First-principles data

formula & space group & method & remark & heat of formation [eV per atom] & expt. \\
\hline
antiferroelectric orthorhombic sodium metaniobate & Pbcm & vdW-DF-cx & - & -2.60 & formation enthalpy -1325 kJ/mol (rhombic, 298 K) \\
otavite (CdCO3) & R-3c & HSE06+D3 & - & -1.44 & formation enthalpy -1.55 eV/atom (G0_1, 298 K) \\
hexagonal BaV$_{6}$O$_{11}$ & P6$_{3}$/mmc & r2SCAN+D4 & - & -2.83 & - \\
B20 PtAl & - & HSE06 & - & -1.22 & formation enthalpy -47.95 kcal/mol (298 K) \\
calcite-type zinc(II) carbonate & - & r2SCANh & - & -1.60 & formation enthalpy -812.78 kJ/mol (smithsonite, 298 K) \\
pseudo-hollandite TlCr$_{5}$Se$_{8}$ & - & vdW-DF-cx & - & -0.52 & - \\
weissbergite (TlSbS2) & P-1 & r2SCAN0 & - & -0.43 & - \\
cubic KOs$_{2}$O$_{6}$ & Fd$\bar{3}$m & HSE06 & - & -1.08 & - \\
Heusler Pd$_{2}$TiSn & - & PET-OMat (a learned potential that was trained on PBE), at its own relaxed structure and not DFT's & - & -0.61 & - \\
CsCl-type ErAu & - & OFR2 & - & -0.91 & - \\
CeN & Fm-3m & revPBE & - & -1.35 & formation enthalpy -78.2 kcal/mol (298 K) \\
orthorhombic Fe$_{4}$O$_{5}$ & Cmcm & r²SCAN & - & -1.51 & - \\
cubic HfMo$_{2}$ & Fd$\bar{3}$m & BEEF-vdW & - & -0.15 & formation enthalpy -19.2 kJ/mol, or -0.06633 eV/atom (powder, high-temperature direct synthesis calorimetry) \\
tetragonal EuIr$_{2}$Si$_{2}$ & I4/mmm & HSEsol & - & -1.08 & - \\
CrB-type yttrium monosilicide & Cmcm & PBE+D3 & - & -0.93 & formation enthalpy -135 kJ/mol (298 K) \\
monoclinic CuCd(SeO$_{3}$)$_{2}$ & P2$_{1}$/c & revTPSS & - & -0.80 & - \\
ilmenite FeTiO3 & R-3 & r²SCAN & - & -2.56 & formation enthalpy -1232 kJ/mol (ilmenite, 298 K) \\
cubic cobaltous oxide & Fm$\bar{3}$m & HSEsol & - & -1.45 & formation enthalpy -239.3 kJ/mol (cubic, 298 K) \\
tetragonal RhSn$_{2}$ & I4/mcm & BLYP & - & -0.16 & - \\
cubic dimagnesium plumbide & Fm$\bar{3}$m & vdW-DF3-opt2 & - & -0.09 & formation enthalpy -12.5 kcal/mol, or -0.181 eV/atom (298 K) \\
anatase TiO2 & I41/amd & revPBE+D3 & - & -2.92 & formation enthalpy -939.7 kJ/mol (anatase, 298 K) \\
orthorhombic ZnSO$_{4}$·7H$_{2}$O & P2$_{1}$2$_{1}$2$_{1}$ & r2SCAN0 & - & -1.21 & formation enthalpy -3077 kJ/mol for ZnSO4(H2O)7 (orthorhombic) \\
rhombohedral manganese selenophosphate & R$\bar{3}$ & revTPSS & it relaxed far from the starting structure & -0.30 & - \\
hexagonal K$_{3}$SmGa$_{3}$B$_{12}$S$_{12}$I & P6$_{3}$22 & HSE06, corrected for spin-orbit coupling & - & -0.91 & - \\
orthorhombic disilver chromate & Pnma & r2SCAN+D4 & - & -1.20 & formation enthalpy -731.5 kJ/mol (298 K, Barin's thermochemical tables) \\
C15 CaAl$_{2}$ & - & PET-OMat (a learned potential that was trained on PBE), at its own relaxed structure and not DFT's & - & -0.33 & formation enthalpy -100 kJ/mol \\
orthorhombic BaHgSe$_{2}$ & Pmc2$_{1}$ & r2SCAN+D4 & - & -1.36 & - \\
inverse spinel cobalt gallate & Imma & rVV10 & - & -1.64 & - \\
rock-salt thorium(IV) carbide & - & SCAN & - & -0.34 & formation enthalpy -29.6 kcal/mol (single crystal, 298 K) \\
CsCl-type TiRu & - & PET-OMATPES (a learned potential that was trained on r2SCAN), at its own relaxed structure and not DFT's & - & -0.85 & formation enthalpy -154 kJ/mol (by calorimetry) \\
rock-salt lanthanum monophosphide & - & SCAN & - & -1.80 & formation enthalpy -72.2 kcal/mol (NaCl type) \\
Magnéli phase tetravanadium heptoxide & - & BEEF-vdW & - & -2.35 & formation enthalpy -635 kcal/mol, or -2.5 eV/atom (298 K) \\